Na4Mn2O5 (Fddd): theory against experiment

Volume: calculated: PBE+U 12.6 Å³/atom; r2SCAN 11.79 Å³/atom; r2SCAN+U 11.94 Å³/atom | lab: 12.05 Å³/atom (diffraction)